First-principles data

AcOsN$_{3}$ [Pm$\bar{3}$m, cubic] | isotropic Eliashberg theory in PBEsol | superconducting transition temperature from isotropic Eliashberg theory: 3.5 K
Nb$_{6}$CuGe [Pm$\bar{3}$, cubic] | isotropic Eliashberg theory in PBEsol | superconducting transition temperature from isotropic Eliashberg theory: 24.6 K
La$_{2}$PBr$_{2}$ [P$\bar{3}$m1, trigonal] | isotropic Eliashberg theory in r2SCAN | superconducting transition temperature from isotropic Eliashberg theory: 0.0 K
TlPb$_{3}$Se$_{3}$S [Pm$\bar{3}$m, cubic] | isotropic Eliashberg theory in PBEsol | superconducting transition temperature from isotropic Eliashberg theory: 4.7 K
NaPb7S8 [P4/mmm] | isotropic Eliashberg theory in r2SCAN | superconducting transition temperature from isotropic Eliashberg theory: 2.2 K
Ru$_{2}$AlSi [Fm$\bar{3}$m, cubic] | isotropic Eliashberg theory in PBEsol | superconducting transition temperature from isotropic Eliashberg theory: 0.0 K
Zr$_{4}$RhCu [I422, tetragonal] | isotropic Eliashberg theory in PBEsol | superconducting transition temperature from isotropic Eliashberg theory: 7.3 K
LaIn2 [Imma] | isotropic Eliashberg theory in PBEsol | superconducting transition temperature from isotropic Eliashberg theory: 0.3 K
half-Heusler ZrRuSb | isotropic Eliashberg theory in PBEsol | superconducting transition temperature from isotropic Eliashberg theory: 5.8 K
Ti$_{2}$AlO [P6$_{3}$/mmc, hexagonal] | isotropic Eliashberg theory in PBEsol | superconducting transition temperature from isotropic Eliashberg theory: 4.9 K
HfZr$_{2}$Zn [P4/mmm, tetragonal] | isotropic Eliashberg theory in PBEsol | superconducting transition temperature from isotropic Eliashberg theory: 4.2 K
Li7B2 [P-3m1] | isotropic Eliashberg theory in PBEsol | superconducting transition temperature from isotropic Eliashberg theory: 0.4 K
Hf$_{3}$NbPb$_{2}$C$_{2}$ [P3m1, trigonal] | isotropic Eliashberg theory in PBEsol | superconducting transition temperature from isotropic Eliashberg theory: 1.2 K
TcH [P63/mmc] | isotropic Eliashberg theory in PBEsol | superconducting transition temperature from isotropic Eliashberg theory: 0.4 K
LiBeB [P21/m] | isotropic Eliashberg theory in PBEsol | superconducting transition temperature from isotropic Eliashberg theory: 0.0 K
Hf$_{2}$SnN MAX phase [P6$_{3}$/mmc, hexagonal] | isotropic Eliashberg theory in PBEsol | superconducting transition temperature from isotropic Eliashberg theory: 0.6 K
Sc3Be2Si2As [R-3m] | isotropic Eliashberg theory in PBEsol | superconducting transition temperature from isotropic Eliashberg theory: 0.0 K
Zr2TiMoGa2 [Immm] | isotropic Eliashberg theory in r2SCAN | superconducting transition temperature from isotropic Eliashberg theory: 0.9 K
BiNiTe [P2$_{1}$3, cubic] | isotropic Eliashberg theory in PBEsol | superconducting transition temperature from isotropic Eliashberg theory: 0.0 K
Ac$_{2}$NiPd [Amm2, orthorhombic] | isotropic Eliashberg theory in PBEsol | superconducting transition temperature from isotropic Eliashberg theory: 0.2 K
A15 Nb$_{3}$Sb | isotropic Eliashberg theory in PBEsol | superconducting transition temperature from isotropic Eliashberg theory: 0.0 K [observed: superconducting temperature = 0.2 K]
Hf$_{3}$NbC$_{4}$ [Pm$\bar{3}$m, cubic] | isotropic Eliashberg theory in PBEsol | superconducting transition temperature from isotropic Eliashberg theory: 0.5 K
Sr$_{6}$GaGe [Amm2, orthorhombic] | isotropic Eliashberg theory in PBEsol | superconducting transition temperature from isotropic Eliashberg theory: 0.0 K
Nb$_{5}$W [Cmmm, orthorhombic] | isotropic Eliashberg theory in PBEsol | superconducting transition temperature from isotropic Eliashberg theory: 7.8 K